Computed values

| formula | symmetry | case | theory | remark | result | lab value |
|---|---|---|---|---|---|---|
| MoW6 | R-3m | - | r2SCAN+D4 | - | shear modulus 158 GPa; Young's modulus 407 GPa | - |
| GeSe | C2/m | - | r2SCAN+rVV10 | - | volume 26 Å³ per atom | GeSe (Pnma): volume 22.91 Å³/atom (diffraction) |
| VCrRbO3F3 | Pnma | - | r2SCAN+U | - | volume 14 Å³ per atom | - |
| FeCa4O5 | C2/m | - | PBEsol+U | - | electronic permittivity 4.15; lowest optical vibration -211 cm⁻¹; highest vibration at Γ, with the longitudinal shift 564 cm⁻¹ | - |
| ScCaSrN2 | P3m1 | spin-orbit: if heavy | r²SCAN | - | phonon-limited resistivity at 300 K along the best direction 4.50 μΩ cm; ratio of the highest to the lowest resistivity by direction 109.39; phonon-limited resistivity at 77 K by Ziman's formula in r2SCAN, with any correction for spin-orbit coupling 0.67 μΩ cm; rise of the phonon-limited resistivity with temperature at 300 K in r2SCAN, with any correction for spin-orbit coupling 0.417 % per K; Drude lifetime of the electrons at 300 K in r2SCAN, with any correction for spin-orbit coupling 119.3 fs; plasma energy in r2SCAN, with any correction for spin-orbit coupling 2.47 eV | - |
| BeB2CN4 | Pmn21 | (010) surface | r²SCAN | - | surface energy 1.7 J/m² | - |
| Be2CuBS4 | Pnma | - | r2SCAN+rVV10 | - | lattice thermal conductivity along a at 300 K by the Boltzmann equation in r2SCAN 3.64 W/(m K); lattice thermal conductivity along b at 300 K by the Boltzmann equation in r2SCAN 5.42 W/(m K); lattice thermal conductivity along c at 300 K by the Boltzmann equation in r2SCAN 4.03 W/(m K); free path beyond which half of the heat is carried at 300 K by the Boltzmann equation in r2SCAN 39.7 nm; mean lattice thermal conductivity with one isotope of each element at 300 K by the Boltzmann equation in r2SCAN 4.46 W/(m K); share of the heat-carrying phonons' scattering that is by four-phonon collisions at 300 K by the Boltzmann equation in r2SCAN 9.4 % | - |
| Mg2ScLaLi2Sb4 | P-3m1 | temperature: 300, bands: hse06, doping: 20 | r2SCAN's bands fitted to HSE06's (with spin-orbit coupling) | - | band gap of the bands used, in HSE06 with spin-orbit coupling, negative for an overlap 0.04 eV | - |
| Fe2WB2 | Cmmm | - | r²SCAN | - | formation energy -0.1 eV per atom | - |
| AlBeAsTe | R3m | bands: hse06, direction: fastest, kelvin: 300, field: 100, length: 50 | ensemble Monte Carlo (on r2SCAN's valleys corrected by HSE06) | - | electron mobility along the field by Monte Carlo 350 cm²/(V s) | - |
| GdAu3O6 | R-3 | - | r²SCAN | the magnetic order is undecided | net magnetic moment 0.7 μB per atom | - |
| NaI | P63/mmc | - | r²SCAN | - | density 3.69 g/cm³; energy above competing phases 13 meV/atom; cohesive energy 2.64 eV/atom | NaI (Fm-3m): density 3.67 g/cm³ (undoped); NaI (NaCl structure, Fm-3m): cohesive energy 2.5 eV per atom |
| Rb2I4O11 | P63 | - | HSEsol | - | net magnetic moment 0.0 μB per atom | - |
| Cs2AlReC6N6 | Fm-3m | - | r2SCAN+rVV10 | - | density 3.85 g/cm³; energy above competing phases -34 meV/atom; cohesive energy 5.98 eV/atom | - |
| Si2Te3 | C2 | temperature: 600, bands: hse06, carriers: electrons, doping: 19 | r2SCAN's bands fitted to HSE06's (with spin-orbit coupling) | - | band gap of the bands used, in HSE06 with spin-orbit coupling 1.71 eV | - |
| Ba2PdP2O8 | C2/m | - | r²SCAN | - | volume 16 Å³ per atom | - |